Computed values

crystal & space group & system & experiment & functional & result \\
\hline
Nb-Ag compound Nb$_3$Ag$_2$ & No. 69 & - & - & BEEF-vdW & DOS near E$_F$ (about ±0.4 eV) 0.693 states/eV per atom \\
B2 NpAs & - & - & NpAs (Fm-3m): ordered moment = 2.5 μB (for Np) & OFR2 & DOS near E$_F$ (about ±0.4 eV) 1.813 states/eV per atom; spin polarization ratio near the Fermi energy 89.69 %; largest local magnetic moment (spin contribution) 3.824 Bohr magnetons \\
ZrPtGe (zirconium platinum germanide) & No. 186 & substitutional Al on the Ge site (Al$_{Ge}$), substitution level 1/12 & - & HSEsol & DOS near E$_F$ (about ±0.4 eV) 0.094 states/eV per atom \\
ordered Hf$_2$Se$_{0.5}$S$_{0.5}$ & No. 187 & substitutional Ti on the Hf site (Ti$_{Hf}$) (3-fold site), substitution level 1/16 & - & HSE06 & DOS near E$_F$ (about ±0.4 eV) 0.381 states/eV per atom \\
Mg$_2$Pt$_9$Sb (magnesium platinum antimonide) & No. 123 & neutral Mg monovacancy (V$_{Mg}$), periodic cell with 24 atoms & - & PBEsol & DOS near E$_F$ (about ±0.4 eV) 0.685 states/eV per atom \\
Mo$_2$FeB$_2$ (molybdenum iron boride) & No. 127 & substitutional Ga on the B site (Ga$_{B}$), substitution level 1/12 & - & PBEsol & DOS near E$_F$ (about ±0.4 eV) 0.575 states/eV per atom; spin polarization ratio near the Fermi energy -22.36 %; total magnetic moment per cell 10.77 Bohr magnetons; largest local magnetic moment (spin contribution) 1.716 Bohr magnetons \\
ordered Ta$_{0.25}$Nb$_{0.75}$As$_{0.25}$P$_{0.75}$ & No. 8 & substitutional Sb on the P site (Sb$_{P}$) (site 5 of 6), substitution level 1/12 & - & r2SCAN & DOS near E$_F$ (about ±0.4 eV) 0.228 states/eV per atom \\
Ba-In-Al compound Ba$_5$InAl$_5$ & No. 187 & neutral C interstitial (C$_{i}$), periodic cell with 33 atoms & - & PBEsol & DOS near E$_F$ (about ±0.4 eV) 0.668 states/eV per atom \\
Hf5Si3 & P63/mcm & Mg substituting for Hf (15-fold site), 1 in 20 & - & PBEsol & DOS near E$_F$ (about ±0.4 eV) 0.477 states/eV per atom \\
Pd-Al compound PdAl & No. 198 & substitutional Mg on the Pd site (Mg$_{Pd}$), 25% Mg doping & - & PBEsol+D3(BJ) & DOS near E$_F$ (about ±0.4 eV) 0.253 states/eV per atom \\
Rh-Pd-Zn-Al compound RhPdZnAl & No. 99 & substitutional Ag on the Rh site (Ag$_{Rh}$), substitution level 1/8 & - & PBEsol & DOS near E$_F$ (about ±0.4 eV) 0.365 states/eV per atom \\
YRh$_2$GaSi (yttrium rhodium gallium silicide) & No. 129 & neutral interstitial Ga (Ga$_{i}$), periodic cell with 30 atoms & - & AM05 & DOS near E$_F$ (about ±0.4 eV) 0.419 states/eV per atom \\
Mg-Pd-Ag compound Mg$_3$Pd$_{12}$Ag & No. 123 & neutral Mg monovacancy (V$_{Mg}$) (site 1 of 2), periodic cell with 32 atoms & - & r²SCAN+D3(BJ)-ATM & DOS near E$_F$ (about ±0.4 eV) 0.855 states/eV per atom \\
CuAl2-type NiTa$_2$ & - & substitutional Li on the Ni site (Li$_{Ni}$), substitution level 1/8 & - & HSE06 & DOS near E$_F$ (about ±0.4 eV) 0.704 states/eV per atom \\
ZrTiV2N4 & R-3m & P substituting for N (next to 3 Ti and 3 Zr), 12.5% P & - & OFR2 & DOS near E$_F$ (about ±0.4 eV) 0.638 states/eV per atom \\
NbSn2S5Se & P1 & Ga substituting for Sn (next to 6 S), 1 in 8 & - & r²SCAN+D3(BJ) & DOS near E$_F$ (about ±0.4 eV) 0.231 states/eV per atom \\
Ni$_6$AgS$_8$ (nickel silver sulfide) & No. 148 & neutral S monovacancy (V$_{S}$) (next to 1 Ag and 3 Ni), periodic cell with 30 atoms & - & SOGGA & DOS near E$_F$ (about ±0.4 eV) 0.606 states/eV per atom \\
Pd6ZnIn5 & C2/m & Ag substituting for Pd (next to 7 In, 6 Pd and 1 Zn), 1 in 12 & - & HISS & DOS near E$_F$ (about ±0.4 eV) 0.237 states/eV per atom \\
Co-Cu-Al compound Co$_4$CuAl$_5$ & No. 123 & substitutional Sn on the Al site (Sn$_{Al}$) (site 1 of 3), 10% Sn doping & - & BEEF-vdW & DOS near E$_F$ (about ±0.4 eV) 0.494 states/eV per atom \\
La2Rh3ZnGe4 & P-4m2 & neutral Ge vacancy (site 3 of 3), 30-atom cell & - & r²SCAN+D3(BJ)-ATM & DOS near E$_F$ (about ±0.4 eV) 0.572 states/eV per atom \\
ordered Mg$_{0.5}$Zn$_{1.5}$LaIn$_2$ & No. 115 & neutral Zn antisite on the In site (Zn$_{In}$) (site 1 of 3), periodic cell with 30 atoms & - & PBEsol & DOS near E$_F$ (about ±0.4 eV) 0.376 states/eV per atom \\
Mn-Cu-Sn compound MnCu$_4$Sn & No. 8 & neutral O interstitial (O$_{i}$), periodic cell with 36 atoms & - & PBEsol & DOS near E$_F$ (about ±0.4 eV) 0.347 states/eV per atom; spin polarization ratio near the Fermi energy -2.59 %; total magnetic moment per cell 0.227 Bohr magnetons; largest local magnetic moment (spin contribution) 3.950 Bohr magnetons \\
Nb-V compound Nb$_8$V & No. 139 & substitutional W on the Nb site (W$_{Nb}$) (14-fold site), 4.17% W doping & - & r2SCAN & DOS near E$_F$ (about ±0.4 eV) 1.343 states/eV per atom \\
V7Ir & I4/mmm & neutral Ir-on-V antisite (site 1 of 3), 32-atom cell & - & r²SCAN+rVV10+SOC & DOS near E$_F$ (about ±0.4 eV) 0.811 states/eV per atom \\
ordered Ga$_{0.5}$Al$_{1.5}$NAs & No. 6 & neutral N monovacancy (V$_{N}$) (next to 4 Al), periodic cell with 32 atoms & - & HISS+SOC & DOS near E$_F$ (about ±0.4 eV) 0.087 states/eV per atom \\
MnIrCoAl & F-43m & - & - & LDA & DOS near E$_F$ (about ±0.4 eV) 0.653 states/eV per atom; spin polarization ratio near the Fermi energy 75.80 %; largest local magnetic moment (spin contribution) 2.804 Bohr magnetons \\
Pt-Pd compound Pt$_3$Pd$_7$ & No. 2 & substitutional In on the Pd site (In$_{Pd}$) (site 1 of 4), substitution level 1/21 & - & r2SCAN & DOS near E$_F$ (about ±0.4 eV) 1.443 states/eV per atom \\
Ti-Ta-Nb compound TiTa$_5$Nb$_2$ & No. 139 & - & - & WC & DOS near E$_F$ (about ±0.4 eV) 1.437 states/eV per atom \\
hcp Cd & - & - & - & r2SCAN & DOS near E$_F$ (about ±0.4 eV) 0.252 states/eV per atom \\
Ge5Si2C & Pm & neutral Ge-on-C antisite, 32-atom cell & - & r2SCAN & DOS near E$_F$ (about ±0.4 eV) 0.054 states/eV per atom \\
Ti$_4$ZnInN$_2$ (titanium zinc indium nitride) & No. 187 & substitutional S on the N site (S$_{N}$), substitution level 1/8 & - & r2SCAN & DOS near E$_F$ (about ±0.4 eV) 0.468 states/eV per atom \\
Zr5Si4 & P63/mcm & Ge substituting for Si (13-fold site), 1 in 16 & - & GAM & DOS near E$_F$ (about ±0.4 eV) 0.517 states/eV per atom \\